DFT-PBEsol gives the GaAlSbBi(11-20) surface in R3m (4.5-Å-thick slab) an electron affinity χ of 3.82 eV.
DFT (LDA) gives S substituting for P in In4SbP3 in P-43m (1 in 12) a calculated electronic gap between occupied and empty levels of 0.000 eV.
PBE+D3(BJ) gives the (10-11) facet of akimotoite (magnesium metasilicate) in R-3 (15.6-Å-thick slab) an electron affinity χ of 2.04 eV.
WC predicts that Fe5Pt2Ni3 in P4/mmm has an electronic DOS in a window of about ±0.4 eV centered on the Fermi energy of 0.788 states/eV per atom, a degree of spin polarisation around E_F of -48.49 % and a largest local magnetic moment (spin contribution) of 2.782 μ_B.
DFT-PBEsol gives ScTaH2 in Pmmm an electronic DOS in a window of about ±0.4 eV centered on the Fermi energy of 0.395 states/eV per atom.
DFT-PBEsol predicts that a neutral In-on-Al antisite defect (InAl) in In2AlSb2As in P3m1 (periodic cell with 24 atoms) has an average nearest-neighbor outward relaxation at the defect site of 0.112 Å and a maximum host-atom displacement Δr_max of 0.128 Å.
DFT-PBEsol predicts that the PdNiGe(001) surface in P4/nmm (18.6-Å-thick slab) has an avg. NN distance r_NN of 2.405 Å, a slab thickness between the outermost nuclei of 16.50 Å and a closest atom–atom distance of 2.351 Å.
DFT-PBEsol gives tetragonal FeTe in P4/nmm an electronic DOS in a window of about ±0.2 eV centered on the Fermi energy of 0.763 states/eV per atom, a mean Fermi speed of 2.785 10⁵ m/s, a degree of spin polarisation around E_F of 10.41 % and a largest local magnetic moment (spin contribution) of 1.963 μ_B. As measured, it has an ordered moment of 2 μB (for Fe, approximate, slightly off-stoichiometric).
DFT-PBEsol predicts that P substituting for Si (site 9 of 9) in SnSi3 in P1 (1 in 18) has an electronic DOS in a window of about ±0.4 eV centered on the Fermi energy of 0.195 states/eV per atom.
HSE03 gives a neutral Se vacancy (VSe) (4-fold site) in Bi2Se3O10 in C2/c (periodic cell with 30 atoms) a calculated largest energy gap near the Fermi level of 2.201 eV and a calculated electronic gap between occupied and empty levels of 2.201 eV.
DFT-PBE predicts that a substitutional O impurity at the N site (ON) (site 4 of 4) in Sc2AlN3 in C2/m (O doping level: 16.7%) (remark: doubtful: the result may have an error that comes from the set-up or the analysis) has a doped-site bond distance d_avg, averaged over the 6 nearest neighbours of 2.308 Å.
DFT-PBEsol gives the fluorite cadmium(II) fluoride(110) surface in Fm-3m (9.7-Å-thick slab) a calculated band-gap energy of 2.59 eV. Measurements on bulk CdF2 (Fm-3m) find a band gap of 7.8 eV (an indirect gap, at an unstated temperature).
HSE06@PBE gives ZrSSe in P3m1 a calculated E_g^dir of 2.278 eV.
DFT-PBE gives the NiCoSi4(11-20) surface in R-3m (3.8-Å-thick slab) an avg. NN distance r_NN of 2.301 Å, a slab thickness between the outermost nuclei of 2.102 Å and a closest atom–atom distance of 2.286 Å.
DFT-PBE gives the ScTaPd2Sn2(11-20) surface in R3m (8.9-Å-thick slab) a surface energy per unit area of 1.57 J/m^2.
DFT-r2SCAN predicts that the HfSiC2(11-20) surface in R3m (9.9-Å-thick slab) (remark: doubtful: it includes the strain energy of another functional's geometry) has a surface energy per unit area of 1.55 J/m^2.
DFT-r2SCAN gives Al substituting for Si (site 2 of 4) in Ti3PtSi4 in Pm (6.25% Al) an electronic DOS in a window of about ±0.4 eV centered on the Fermi energy of 0.536 states/eV per atom.
DFT-PBEsol gives Ag3SbO4 in P-43n a mean atomic volume of 14.9 Å³ per atom.
DFT-r2SCAN gives the aluminium tantalate(001) surface in P2/c (4.9-Å-thick slab) an electron affinity χ of 3.87 eV.
MACE-MPA-0 (machine-learned potential) predicts that the MgScGaO4(11-20) surface in R3m (4.9-Å-thick slab) has a surface energy per unit area of 1.19 J/m^2.
DFT-PBEsol gives SnSi3C2Ge2 in P3m1 (remark: doubtful) an electronic DOS in a window of about ±0.4 eV centered on the Fermi energy of 0.114 states/eV per atom.
MACE-MPA-0+D3(BJ) (machine-learned potential) gives the disodium sulfide(110) surface in Fm-3m (11.3-Å-thick slab) a surface energy per unit area of 0.64 J/m^2.
revPBE gives a sheet of MoWTe4 an electronic DOS in a window of about ±0.4 eV centered on the Fermi energy of 0.248 states/eV per atom.
DFT-PBEsol predicts that silver antimony disulfide in C2/c has a calculated density of 5.891 g/cm^3, an avg. NN distance r_NN of 2.555 Å, a lattice parameter along the a axis of 7.745 Å, a b of 7.787 Å, a c of 6.674 Å and a lattice parameter β (conventional cell) of 124.6 °. Experimentally, AgSbS2 (miargyrite, C2/c) has a density of 5.26 g/cm³.